At the PET-OMat-S (machine-learned potential) level, Mn3Co3Al2 (P-4m2) shows a V/N of 12.2 Å³ per atom. At the optB88-vdW level, HfSnS4 (P-3m1) (in the unit cell of HfSnSe4) shows a bulk elastic modulus of 14 GPa. At the HSE06@PBE level, BC2N (P222_1) (uniaxially strained by +1% along [001]) shows a theoretical bandgap of 3.49 eV. In the lab, unstrained BC2N (phase not stated) shows a band gap of 2.0 eV. At the PBEsol level, L11 CoPt (R-3m) (AFM stacking of FM (0001) layers) shows an electronic DOS in a window of about ±0.4 eV centered on the Fermi energy of 1.473 states/eV per atom, a maximum atom-resolved spin moment of 1.743 Bohr magnetons and a relative energy (reference: run with ferromagnetic initial moments) of 87.72 meV per Co atom. In the lab, CoPt (P4/mmm) shows an ordered moment of 1.7 μB (powder, for Co, neutron diffraction). According to r2SCAN, Sc3Y2GaN6 (R3) (remark: without LO-TO splitting) has a highest-frequency Γ mode without LO–TO splitting of 655 cm⁻¹. According to GW (G0W0 from PBE), orthorhombic GeS (Pnma) has a theoretical bandgap of 1.37 eV. In the lab, GeS (Pnma) shows a band gap of 1.8 eV (orthorhombic). According to PET-OMat-S (machine-learned potential), Mn3S2Se (I-4m2) (remark: not the ground state) has a minimum optical phonon frequency ω_min at the Γ point (imaginary modes negative) of 70.42 cm⁻¹. According to SCAN, Ba2HfZrO6 (P4/mmm) has a theoretical bandgap of 3.82 eV.